DFT results

Calculations on the (10-10) surface of Ta2Nb2BC (space group P-3m1) (5.4 Å film) with LDA yield a work function φ of 4.09 eV.
When bulk SiO2 (P42/mnm) is measured, the optical gap is 8.75 eV (single crystal, 290 K, optical absorption threshold). With PBEsol, we obtain for the (100) surface plane of stishovite (SiO2) (space group P42/mnm) (slab thickness = 6.4 Å) a theoretical bandgap of 4.55 eV.
With r²SCAN, we obtain for C substituting for P in B1 InP (1-in-16 replacement) an average DOS within approximately ±0.4 eV of the Fermi level of 0.361 states/eV per atom.
Calculations on a neutral native Ge interstitial in ordered Sn0.5Ge0.25Si0.25 (space group P3m1) (32-atom supercell, referenced to the pure elements) with PET-OMAD-S (machine-learned potential) yield a formation energy E_f of 1.34 eV.
With HSE06, we obtain for an ordered SnS0.5Se0.5(11-20) slab (space group R-3m) (slab thickness = 4.1 Å) a theoretical bandgap of 1.80 eV.
Calculations on ordered Hf0.5Zr0.5Si0.5Ge0.5O4 (space group I-4m2) with LDA yield an elastic stiffness constant C12 of 84.90 GPa, an elastic stiffness constant C13 of 154.8 GPa, an elastic stiffness constant C33 of 488.6 GPa and an elastic stiffness constant C44 of 97.91 GPa.
Calculations on B4SbAs3 (space group P-43m) with LDA yield an E_form of 0.11 eV atom⁻¹.
With LDA, we obtain for Zr2Si2SO7 (space group Cm) a volume of 11.8 Å³/atom.
With PBEsol, we obtain for a VC(11-20) slab (space group P-6m2) (slab thickness = 5.6 Å) a degree of spin polarisation around EF of 1.24 % and a maximum site-projected spin moment of 0.097 Bohr magnetons.
Calculations on Hf2ZrCN2 (space group I4/mmm) with PBE yield a volume of 12.2 Å³/atom.
With SCAN, we obtain for a neutral H interstitial in Mg2SSe (space group R3m) (32-atom cell, from the pure elements) (remark: doubtful: it includes the strain energy of another functional's geometry) a formation energy E_f of 2.09 eV.
Calculations on Ge7C (space group Cm) with GFN1-xTB (tight binding) yield an average DOS within approximately ±0.4 eV of the Fermi level of 0.101 states/eV per atom.
With PBEsol, we obtain for an ordered Hf0.5Zr0.5Se2(11-20) slab (space group R-3m) (slab thickness = 7.4 Å) an average nearest-neighbor distance of 2.622 Å, a slab thickness d between the centres of the outermost atoms of 5.329 Å and a minimum nearest-neighbour distance of 2.599 Å.
Calculations on a sheet of Sn2GeTe5Se with PBEsol yield an average DOS within approximately ±0.4 eV of the Fermi level of 0.500 states/eV per atom and a mixing energy relative to isostructural Sn2GeSe6 and Sn2GeTe6 sheets of 15.76 meV per atom.
Calculations on the (010) surface of AuGa (space group Pnma) (3.7 Å film) with RPBE (remark: doubtful) yield an average DOS within approximately ±0.2 eV of the Fermi level of 0.347 states/eV per atom.
With PBE, we obtain for a sheet of WMoO6 (space group Pm) (1 layer) (remark: doubtful) an ionization energy of 8.10 eV.
Calculations on a neutral Ti vacancy defect in Heusler TiNi2Al (32-atom supercell, referenced to the pure elements) with MACE-MPA-0 (machine-learned potential) yield a formation energy E_f of 2.51 eV.
With PBEsol, we obtain for an YSc5N6(010) slab (space group Cmmm) (slab thickness = 20.4 Å) a work function φ of 3.88 eV.
With SevenNet-l3i5 (machine-learned potential), we obtain for a neutral Si vacancy defect (next to 2 Ni, 2 Ru and 6 Si) in RuNi3Si8 (space group Cmmm) (24-atom supercell, referenced to the pure elements) (remark: doubtful: it relaxed to a cell whose proportions differ from the given one's by over 8%) a formation energy E_f of 1.11 eV.
With PBEsol+D3, we obtain for a sheet of Sn3Se2S4 (space group P-1) (layer count 1) an ionization energy of 6.44 eV.
With LDA, we obtain for a TaMoN2(10-10) slab (space group P-3m1) (slab thickness = 7.4 Å) a work function φ of 4.67 eV.
With LDA, we obtain for a C49 TiSi2(001) slab (space group Cmcm) (slab thickness = 5.3 Å) an average DOS within approximately ±0.2 eV of the Fermi level of 0.468 states/eV per atom.
With PBE, we obtain for the (11-20) surface of δ′-NbN (space group P63/mmc) (6.0 Å film) an average nearest-neighbor distance of 2.076 Å, a slab thickness d between the centres of the outermost atoms of 4.392 Å and a minimum nearest-neighbour distance of 2.015 Å.
With optB88-vdW, we obtain for I substituting for Te in ordered GaTe0.5Se0.5 (space group R3m) (1 in every 7, with -1% equibiaxial strain parallel to (0001) in the ordered crystal's frame) (remark: doubtful: it includes the strain energy of another functional's geometry) a substitution energy E_sub of 0.43 eV.
When SrZrO3 (Pnma) is measured, the formation enthalpy is -1767.3 kJ/mol, or -3.6634 eV/atom (298 K). Calculations on SrZrO3 (space group Imma) with PBE (remark: doubtful) yield an E_form of -3.30 eV atom⁻¹.
With LDA, we obtain for In substituting for Ge (next to 6 Se) in GeSSe (space group P-3m1) (with 4.17% indium) an average DOS within approximately ±0.4 eV of the Fermi level of 0.232 states/eV per atom.
With PBE+D3(BJ), we obtain for a La4S5O(010) slab (space group Cm) (slab thickness = 6.4 Å) (remark: doubtful: it includes the strain energy of another functional's geometry) a surface formation energy of 0.94 J m⁻².
With r²SCAN, we obtain for an ordered Mg0.5Cd0.5Te(11-20) slab (space group P3m1) (slab thickness = 4.6 Å) an ionization energy of 6.07 eV.
With LDA, we obtain for the (110) surface of CoFe (space group Pm-3m) (11.7 Å film) a net spin moment of 2.14 μ_B/atom.
With PBEsol, we obtain for a LaPtGe(110) slab (space group I41md) (slab thickness = 4.5 Å) an average nearest-neighbor distance of 2.553 Å, a slab thickness d between the centres of the outermost atoms of 3.021 Å and a minimum nearest-neighbour distance of 2.384 Å.
With PBE, we obtain for a neutral Ga vacancy (site 2 of 2) in GaAlN2 (space group P3m1) (32-atom cell) (remark: doubtful: the moment doesn't fit the electron count, so bands are partly filled on this k-mesh) a total magnetic moment per cell of 2.639 Bohr magnetons and a maximum site-projected spin moment of 0.238 Bohr magnetons.
Calculations on an ordered PbS0.5Te0.5(11-20) slab (space group R-3m) (slab thickness = 4.4 Å) with PBEsol yield an average nearest-neighbor distance of 2.774 Å, a slab thickness d between the centres of the outermost atoms of 2.261 Å and a minimum nearest-neighbour distance of 2.693 Å.